DFT results

Task: estimate the DFT-r2SCAN result for WBi2SiO8 (space group I-4).
Answer: theoretical bandgap 2.52 eV

Task: estimate the DFT-r2SCAN result for Ta2Mn3OsC (space group P4/mmm).
Answer: theoretical bandgap 0.00 eV

Task: estimate the DD-r2SCANH with spin-orbit coupling result for ordered Hg0.25Cd0.75Se (space group C2/m).
Answer: theoretical bandgap 2.23 eV

Q: What does DFT-HSE06 give for TaTlOI4 (space group C2/m)?
A: The theoretical bandgap is 1.27 eV.

Task: estimate the DFT-HSE06 result for α-yttrium sulfofluoride.
Answer: theoretical bandgap 2.26 eV

Task: estimate the DFT-r2SCAN result for VCu2NaO4 (space group I-42m).
Answer: theoretical bandgap 1.01 eV

Task: estimate the r2SCAN+rVV10 result for LuHI (space group R-3m).
Answer: theoretical bandgap 0.00 eV

Task: estimate the DFT-HSE06 result for ZrCs2S2Cl2 (space group I4/mmm).
Answer: theoretical bandgap 1.05 eV

Task: estimate the DFT-PBEsol result for Rh2Be (space group I4/mcm).
Answer: theoretical bandgap 0.00 eV

Experiment gives Sb2O3 (Pccn) a band gap of 3.32 eV (powder, UV-Vis diffuse reflectance).
Q: What does DD-r2SCANH with spin-orbit coupling give for valentinite (antimony sesquioxide)?
A: The theoretical bandgap is 3.89 eV.

Experiment gives TlInTe2 (I4/mcm) a band gap of 0.86 eV (indirect).
Q: What does DFT-HSE06 give for TlSe-type thallium indium telluride?
A: The theoretical bandgap is 1.15 eV.

Task: estimate the DFT-HSE06 result for TiRbF5 (space group Pmma).
Answer: theoretical bandgap 6.37 eV

Q: What does DD-r2SCANH with spin-orbit coupling give for CoTaO4 (space group P2/c)?
A: The theoretical bandgap is 3.09 eV.

Task: estimate the r2SCAN+rVV10 result for CdBaAsF (space group P4/nmm).
Answer: theoretical bandgap 1.29 eV

Task: estimate the an optimally tuned hybrid with spin-orbit coupling result for As4Te3S3 (space group P21).
Answer: theoretical bandgap 1.84 eV

Q: What does DD-r2SCANH with spin-orbit coupling give for ordered CsBr0.5Cl2.5 (space group P2/m)?
A: The theoretical bandgap is 4.83 eV.

Q: What does DFT-r2SCAN give for Bi2Ag2Ba (space group P4/nmm)?
A: The theoretical bandgap is 0.00 eV.

Task: estimate the DFT-r2SCAN result for NiPdCu2 (space group Fm-3m).
Answer: theoretical bandgap 0.00 eV

Q: What does r2SCAN+rVV10 give for cesium tribromogermanate (space group Amm2)?
A: The theoretical bandgap is 0.97 eV.

Task: estimate the DD-RSH-CAM with spin-orbit coupling result for In4Mg5Li6Cl20 (space group I4/mmm).
Answer: theoretical bandgap 5.63 eV

Task: estimate the r2SCAN+U result for CrInO3 (space group Pnma).
Answer: theoretical bandgap 1.99 eV

Q: What does G0W0 with spin-orbit coupling give for Nb2BiAcO8 (space group C2)?
A: The theoretical bandgap is 4.23 eV.

Task: estimate the DFT-r2SCAN result for LuAl(BO3)2 (space group R-3).
Answer: theoretical bandgap 6.49 eV

Q: What does G0W0 with spin-orbit coupling give for NaCs2SbCl6 (space group R3m)?
A: The theoretical bandgap is 5.76 eV.